Calculated properties

At the r2SCAN+rVV10 level, Cs2Cd2Te2S (C2/m) shows a theoretical band gap of 2.04 eV.
At the DFT-HSE06 level, Mg$_{4}$Sb$_{2}$O$_{9}$ (P-3c1) shows a theoretical band gap of 4.82 eV.
According to DFT-HSE06, MgBe2N2 (P-3m1) has a theoretical band gap of 5.42 eV.
According to DFT-HSE06, full-Heusler BiAuSr$_{2}$ has a theoretical band gap of 0.65 eV.
According to evGW0, InHgPSe (R3m) has a theoretical band gap of 0.57 eV.
At the an optimally tuned hybrid with spin-orbit coupling level, Y6WO12 (R-3) shows a theoretical band gap of 5.05 eV.
At the r2SCAN0 level, CrHg$_{7}$Rb$_{16}$F$_{32}$ (P4/mmm) shows a theoretical band gap of 0.00 eV.
According to DFT-HSE06, double perovskite CoSr$_{2}$TeO$_{6}$ has a theoretical band gap of 3.43 eV.
According to DFT-HSE06, YbMg2Bi2 (P-3m1) has a theoretical band gap of 0.81 eV. Experiment gives it a band gap of 0.3 eV (powder, thermal gap from Arrhenius fit of intrinsic resistivity).
According to DFT-HSE06, CdMg$_{2}$TeO$_{6}$ (R3) has a theoretical band gap of 3.84 eV.
At the DFT-HSE06 level, AgCuSe2 (P21/c) shows a theoretical band gap of 0.84 eV.
At the DFT-HSE06 level, TiBa$_{7}$N$_{6}$ (Pbcn) shows a theoretical band gap of 2.14 eV.
At the DFT-r2SCAN level, SnBrCl (Pnma) shows a theoretical band gap of 3.00 eV.
According to r2SCANh, Zn$_{8}$Si$_{8}$Sb$_{3}$As$_{12}$P (C2) has a theoretical band gap of 1.60 eV.
According to G0W0 with spin-orbit coupling, AlGa$_{3}$N$_{4}$ (Pmn2$_{1}$) has a theoretical band gap of 4.19 eV. When AlGa3N4 (alloy, P63mc) is measured, the band gap is 3.95 eV (film, 106 nm, 300 K, spectroscopic ellipsometry).
At the DD-r2SCANH with spin-orbit coupling level, VSr$_{2}$O$_{4}$Br (Pbcm) shows a theoretical band gap of 6.04 eV.
According to optB86b-vdW, 1T'-TaTe$_{2}$ (C2/m) has a theoretical band gap of 0.00 eV. Measurements on it find a band gap of 0 eV (metallic, no gap).
At the GW (G₀W₀@HSE06) level, MgCu$_{2}$SiTe$_{4}$ (I-42m) (start: HSE06) shows a theoretical band gap of 1.74 eV.
At the G0W0 with spin-orbit coupling level, Pb$_{2}$GeO$_{4}$ (P4$_{2}$/mbc) shows a theoretical band gap of 3.33 eV.
At the r2SCAN+rVV10 level, AlGa$_{3}$O$_{6}$ (P-1) shows a theoretical band gap of 3.50 eV. Experimentally, Al0.5Ga1.5O3 (alloy, monoclinic beta, C2/m) has a band gap of 5.15 eV (film, XPS energy loss onset).
At the G0W0 with spin-orbit coupling level, Ga$_{4}$In$_{2}$O$_{9}$ (C2/m) shows a theoretical band gap of 4.22 eV.
According to DD-RSH-CAM with spin-orbit coupling, LaSbS$_{3}$ (P2$_{1}$2$_{1}$2$_{1}$) has a theoretical band gap of 2.09 eV.
At the DFT-r2SCAN level, ZnAu (P6$_{3}$/mmc) shows a theoretical band gap of 0.00 eV. Experiment gives ZnAu (CsCl type, Pm-3m) a band gap of 0 eV (a metal, no gap).
At the HSEsol level, Ti$_{7}$Ba$_{16}$SiSe$_{32}$ (Cm) shows a theoretical band gap of 2.71 eV.